With DFT-r2SCAN, we obtain for Sr2ZnPN in P63/mmc, no. 194 a net spin moment of 0.00 μ_B/atom.
In the lab, TlBr (Pm-3m) shows a smallest direct gap of 3.05 eV (optical). Calculations on thallium bromide (TlBr) in F-43m, no. 216 with DFT-HSE06 yield a theoretical direct band gap of 3.73 eV.
With DFT-r2SCAN, we obtain for sodium manganese telluride (Na6Mn5Te8) in C2, no. 5 (remark: the magnetic order is undecided) a maximum magnetic moment on an individual atom of 4.30 Bohr magnetons and an energy change from FM to the most stable non-FM ordering of -199 meV per magnetic atom.
Calculations on Si(NH3)H3I in Pmn21, no. 31 with r²SCAN+D4 yield a density of 2.32 g/cm³ and an energy relative to competing phases of 20 meV per atom.
Calculations on sodium chromium telluride (NaCrTe2) in P-3m1, no. 164 with DFT-r2SCAN yield a cell volume per atom of 26.4 Å3/atom.
With DFT-r2SCAN, we obtain for rubidium copper zirconium sulfide (Rb3CuZrS4) in C2, no. 5 an E_f of -1.41 eV/atom.
In the lab, KBiP2S6 (P21) shows a band gap of 2.3 eV (powder, 295 K, UV-vis diffuse reflectance). With DFT-HSE06, we obtain for KBiP2S6 in Pc, no. 7 a theoretical band gap Eg of 2.19 eV.
With r²SCAN disordered spins, mean field, we obtain for Mn3IrC in Pm-3m (transition: Néel) a molecular-field Néel point from a spin-disorder calculation of 453 K.
With DFT-HSE06, we obtain for cesium rhenium chloride (CsReCl4) in I4/mcm, no. 140 a theoretical band gap Eg of 3.43 eV.
Calculations on MnRhSbO6 in P42nm, no. 102 with r²SCAN+U yield a cell volume per atom of 10.5 Å3/atom.
Calculations on the Fe-Hf-Sn compound Fe2HfSn in Fm-3m, no. 225 with DFT-PBE yield a cell volume per atom of 15.0 Å3/atom.
Calculations on strontium gallium tantalum oxide (Sr2GaTaO6) in R-3, no. 148 with DFT-HSE06 yield a net spin moment of 0.00 μ_B/atom.
With PBEsol+DMFT at 600 K with a fixed double counting, paramagnetic, we obtain for the Mn-Pd-Au compound Mn6PdAu2 in Immm, no. 71 (double counting: fixed, kelvin: 600) a DMFT gap in the paramagnetic phase of 0.0 eV, a largest long-lived local moment along one axis in paramagnetic DMFT of 3.8 Bohr magnetons and a maximum instantaneous local moment along a single axis (DMFT) of 3.86 Bohr magnetons.
Calculations on Li2SiN2 in I-42d, no. 122 with DFT-r2SCAN yield a net spin moment of 0.00 μ_B/atom.
With r²SCAN+rVV10, we obtain for (NH4)2TcCl6 in Fm-3m, no. 225 a theoretical band gap Eg of 1.87 eV.
Calculations on yttrium platinum silicide (YPt2Si) in Cmcm, no. 63 with DFT-r2SCAN yield a density of 11.38 g/cm³, a crystal binding energy relative to isolated atoms of 6.25 eV/atom and a total density of states (TDOS) at EF of 0.64 per eV per atom.